Within MACE-MPA-0 (machine-learned potential), CaLaMg4 (F-43m, No. 216) is found to have a lowest q = 0 optical phonon frequency ν_opt (minus sign if imaginary) of 98.95 1/cm. Within SevenNet-0 (machine-learned potential), Sb2SiZn (P3m1, No. 156) (+2.4% uniaxial strain along [0001]) is found to have an energy relative to the unstrained structure of 2.736 meV/atom and a tension-positive uniaxial stress of 1.268 GPa. Within DFT-PBEsol, Ga2AlSb3 (I-4m2) is found to have an electron effective mass of 0.03 m0. Within DFT-PBE, LiZnP (F-43m) (+2% biaxial strain in the (001) plane) (remark: doubtful) is found to have a one-third of the trace of the high-frequency dielectric tensor of 10.22 and a long-wavelength index of refraction (isotropic average) of 3.197. Within DFT-PBE, O6SnSr2Ti (I4/m, No. 87) (+2% uniaxial strain along [110]) is found to have a V/N of 13.1 A^3/atom. Within PBE+D3(BJ), SbVS4 (P-6m2) is found to have a magnetization M of 0.14 Bohr magnetons per atom. Within DFT-r2SCAN, ClKO3 (Pnma, No. 62) is found to have a V/N of 16.9 A^3/atom. As measured, it has a volume of 17.35 Å³/atom (296 K, diffraction). low quartz (silica) was studied in AM05, where its E_form equals -2.77 eV per atom. In the lab, it shows a formation enthalpy of -911.5 kJ/mol (low-temperature quartz, 298 K). A sheet of ZrTiSe4 (+1% biaxial strain in its plane) was studied in HSEsol, where its theoretical energy gap equals 0.34 eV. fcc iridium (Fm-3m, No. 225) (at 1.5 GPa) was studied in revTPSS, where its V/N equals 14.0 A^3/atom. As measured, Ir (Fm-3m) at ambient pressure has a volume of 14.15 Å³/atom (diffraction). Sn7ZnO8 (Pmm2) (-1.5% biaxial strain in the (001) plane) was studied in PBE+D3(BJ), where its V/N equals 17.1 A^3/atom. Al8CuMo2Ni (P4/mmm, No. 123) was studied in DFT-PBEsol, where its D(E) averaged from about 0.4 eV below to about 0.4 eV above EF equals 0.195 states/eV per atom. Within PET-OMat-S (machine-learned potential), CoFeSi (P-3m1, No. 164) (+1.2% biaxial strain in the (0001) plane) is found to have an energy relative to the unstrained structure of 4.043 meV/atom and an average in-plane normal stress (+ tensile, − compressive) of 4.851 GPa. Within GW (G₀W₀@PBE), CuPt-ordered InAlP2 (R3m) is found to have a theoretical smallest direct gap of 2.162 eV. In experiments on Al0.5In0.5P (alloy, F-43m), the smallest direct gap is 2.61 eV (film, 6e+17 carriers per cm³, p-type cladding layer in laser structure, photoreflectance). Within DFT-PBEsol, gold (Fm-3m, No. 225) (+1.6% biaxial strain in the (001) plane) is found to have a D(E) averaged from about 0.2 eV below to about 0.2 eV above EF of 0.285 states/eV per atom, an average electron speed at the Fermi level of 13.38 10⁵ m/s, an energy relative to the unstrained structure of 0.316 meV/atom and an average in-plane normal stress (+ tensile, − compressive) of 0.432 GPa. CuAu-ordered Al0.5Ga0.5As (P-4m2, No. 115) (+1.5% biaxial strain in the (110) plane) was studied in GW (G₀W₀@LDA), where its theoretical smallest direct gap equals 1.055 eV. Within MACE-MPA-0 (machine-learned potential), MoN3Nb2 (Immm, No. 71) (remark: without LO-TO splitting) is found to have a top zone-centre optical mode of 563 1/cm. Within DFT-r2SCAN, O10Si2Zr3 (C2/m, No. 12) is found to have a theoretical energy gap of 3.15 eV. Within DFT-PBE, GaAlO3 (Pm-3m) is found to have a density of 4.836 g/cm^3, a mean NN distance of 1.990 Å, a lattice constant a of 3.676 Å and a mean distance between the gallium site and the 12 closest atoms of 2.600 Å. Within GFN1-xTB (tight binding), zinc-blende boron phosphide is found to have a mh* (harmonic average over directions) of 0.238 m0. Within DFT (LDA), Co4MoTa (F-43m, No. 216) (remark: doubtful: it includes the strain energy of another functional's geometry) is found to have an E_form of -0.17 eV per atom. ordered In0.5Ga0.5Se0.5Te0.5 (Ima2, No. 46) was studied in DFT-PBEsol, where its V/N equals 26.3 A^3/atom. Within DFT-PBEsol, Cd4KP3 (R-3m, No. 166) (+3% biaxial strain in the (0001) plane) (remark: without LO-TO splitting) is found to have a top zone-centre optical mode of 275 1/cm. Within PBEsol+D3, delafossite copper aluminum oxide (R-3m, No. 166) is found to have an elastic constant C33 of 579.4 GPa, an elastic constant C44 of 23.93 GPa, a Poisson's ratio (Hill) of 0.325, a longitudinal wave velocity of the polycrystalline aggregate of 7.315 km/s, a polycrystalline transverse sound velocity of 3.722 km/s and a Debye temperature from elastic wave velocities of 580.5 K. ordered Na0.75Li0.25S (P-3m1, No. 164) was studied in DFT-PBE (remark: doubtful), where its mh* (harmonic average over directions) equals 1.347 m0. Within SCAN, AlB2-type vanadium diboride (remark: doubtful: it includes the strain energy of another functional's geometry) is found to have an E_form of -0.73 eV per atom. In the lab, it shows a formation enthalpy of -203.67 kJ/mol (298 K). ordered SrHf0.5Zr0.5O3 (P4/mmm, No. 123) was studied in DFT-PBEsol, where its lattice constant a equals 4.114 Å, its cell length c equals 8.231 Å, its density equals 6.447 g/cm^3, its mean NN distance equals 2.222 Å, its shortest Hf–X distance (X in the first shell) equals 2.044 Å and its largest Hf–ligand distance in the first coordination shell equals 2.057 Å. AlMn2Nb (Fm-3m, No. 225) (+0.5% biaxial strain in the (001) plane) was studied in DFT (LDA), where its magnetization M equals 0.49 Bohr magnetons per atom. Within PET-OMat-S (machine-learned potential), Al2CoNi (P4/mmm, No. 123) (+1% biaxial strain in the (001) plane) is found to have an energy relative to the unstrained structure of 0.636 meV/atom and an average in-plane normal stress (+ tensile, − compressive) of 0.898 GPa. A sheet of TaWS4 (+3% biaxial strain in its plane) was studied in DFT-PBE, where its electron work function equals 5.91 eV. MoIrSi (F-43m) (on the lattice of MoCoSi) was studied in DFT (LDA), where its D(E) averaged from about 0.2 eV below to about 0.2 eV above EF equals 0.578 states/eV per atom. InGa5N6 (Cm) (-1.5% biaxial strain in the (001) plane, other dimensions held) was studied in DFT-PBEsol, where its energy relative to the unstrained structure equals 8.271 meV/atom and its average in-plane normal stress (+ tensile, − compressive) equals -6.671 GPa.